rhombohedral CsCl3 (No. 166) | DFT (r2SCAN) | volume: 32.3 Å³ per atom
SrYAl4 (F-43m), +0.5% biaxial strain in the (110) plane | hybrid DFT (HSE06) | computed band gap: 0.00 eV
rock-salt HgO | DFT-LDA | computed band gap: 0.00 eV [experiment: HgO (Pnma): band gap = 2.2 eV (at an unstated temperature)]
HfPd2Cu (I4/mmm) | hybrid DFT (HSE06) (remark: without LO-TO splitting) | highest zone-center phonon frequency: 196 cm⁻¹
trigonal Au2Al3 (No. 164) | r2SCAN+D3(BJ) | resistivity times mean free path, ρλ (along c): 13.76 10⁻¹⁶ Ω m²
cubic ScTaMo4 (No. 216) | DFT (PBEsol) (remark: without LO-TO splitting) | highest zone-center phonon frequency: 354 cm⁻¹
CaSnTe2 (P4/mmm) | DFT (r2SCAN) | hole mass (harmonic mean over directions): 0.048 m_e
orthorhombic W2CSi (No. 25) | HSE12+SOC | volume: 12.9 Å³ per atom